Within DFT (LDA), the (11-20) surface of MgZnO2 in R3m (8.2 Å film) is found to have a computed smallest direct gap of 1.859 eV. Experiment gives MgZnO2 (alloy, P63mc) a band gap of 4.5 eV (film).